When Sb2B3N3P2 [R3m, No. 160] is calculated with rev-vdW-DF2, the formation energy from the elements is 0.13 eV/atom.
We ran HSE on PdFe8Pt3 [P2/m, No. 10] and found that its formation energy from the elements is -0.39 eV/atom.
When C3H3BrO2 [Cmc21] is calculated with rVV10, the photon energy at which the absorption coefficient reaches 10 μm⁻¹ is 2.775 eV, the reflectivity R(λ = 589 nm) is 14.10 %, the index of refraction at 589 nm is 2.203, the k (589 nm) is 0.000, the index of refraction at 193 nm is 1.604 and the k (193 nm) is 0.284.
When PbNbS3 [Pm-3m, No. 221] is calculated with GGA-PBEsol, the B0 is 97 GPa.
When Co3In2 [P4/mmm] is calculated with MACE-MPA-0 (machine-learned potential) (remark: without LO-TO splitting), the maximum zone-center phonon frequency (no LO-TO splitting) is 211 cm⁻¹.
When Bi6SeTe8 [P3m1, No. 156] is calculated with r2SCAN+rVV10, the cell volume per atom is 34.4 Å3/atom.
When Pd8Sn3 [C2/m] is calculated with GGA-PBEsol, the B0 is 171 GPa.
We ran DD-r2SCANH on Br3F [Cmc21, No. 36] and found that its computed band gap Eg is 3.86 eV.
We ran WC on ScCrC2 [P4/nmm, No. 129] and found that its computed band gap Eg is 0.00 eV.
When Mg4Pt2GaSn [P-6m2, No. 187] (uniaxial strain ε = +1% along [1-100]) is calculated with SevenNet-0 (machine-learned potential), the total energy per atom referenced to zero strain is 0.333 meV/atom and the uniaxial stress (+ tensile, − compressive) is 0.561 GPa.
We ran HISS+SOC on Al2B2P3Sb [P3m1, No. 156] (at the lattice parameters of Al2B2P3As) and found that its computed band gap Eg is 0.00 eV.
We ran GGA-PBEsol on AgBiSiSe4 [I-4] (remark: doubtful: the cell is unstable against strain in DFT) and found that its elastic constant C11 is 49.25 GPa, its elastic constant C12 is 36.43 GPa, its elastic constant C13 is 21.86 GPa, its elastic constant C33 is 32.52 GPa and its elastic constant C44 is -8.20 GPa.
We ran PBE0@PBE on Ba3SrNb2O9 [P63/mmc] (+1% biaxial strain in the (0001) plane) and found that its computed minimum direct band gap is 5.976 eV.
We ran DFT-LDA on Cd4Sn3S7 [Imm2] and found that its DOS near EF (about ±0.4 eV) is 0.135 states/eV per atom.
When ordered In0.875Ga0.125Se0.5S0.5 [P3m1, No. 156] (uniaxial strain ε = -1.5% along [0001]) is calculated with HSE06+D3, the computed minimum direct band gap is 1.362 eV.
Experiment gives ZrMn6Ge6 (P6/mmm) a volume of 14.27 Å³/atom (diffraction). We ran rVV10 on ZrMn6Ge6 [P6/mmm, No. 191] (120° magnetic order) and found that its cell volume per atom is 14.6 Å3/atom.
We ran SevenNet-0 (machine-learned potential) on CaCoPd2Ga4 [R-3m, No. 166] and found that its isotropic shear modulus μ (Hill approximation) is 15.76 GPa, its E_VRH is 44.40 GPa, its elastic constant C11 is 132.3 GPa, its elastic constant C12 is 94.44 GPa, its elastic constant C13 is 56.92 GPa and its elastic constant C33 is 86.35 GPa.
When tetragonal CHN (at 1 GPa) is calculated with HSE06+D3, the computed band gap Eg is 8.14 eV.
When Cd4AsSe2I [Aem2] is calculated with HSE, the cell volume per atom is 31.4 Å3/atom.
When ZnZrO3 [I4/mcm, No. 140] is calculated with r²SCAN, the cell volume per atom is 12.4 Å3/atom.
When TiSe2 [P63mc, No. 186] ((0001) plane strained biaxially by +0.8%) is calculated with r2SCAN+rVV10, the DOS near EF (about ±0.2 eV) is 0.259 states/eV per atom.
We ran EAM (force field) on Ag5Cu2 [I4/mmm, No. 139] and found that its isotropic shear modulus μ (Hill approximation) is 32.07 GPa, its E_VRH is 87.77 GPa, its elastic constant C11 is 156.0 GPa, its elastic constant C12 is 73.96 GPa, its elastic constant C13 is 103.1 GPa and its elastic constant C33 is 129.2 GPa.
When Cs2CaSnO4 [P-1, No. 2] (ordered, space group P-1) is calculated with MS-B86bl, the computed band gap Eg is 2.84 eV.
When Cu6SnMoS8 [F-43m, No. 216] (at 4 GPa) is calculated with r²SCAN, the computed minimum direct band gap is 0.960 eV.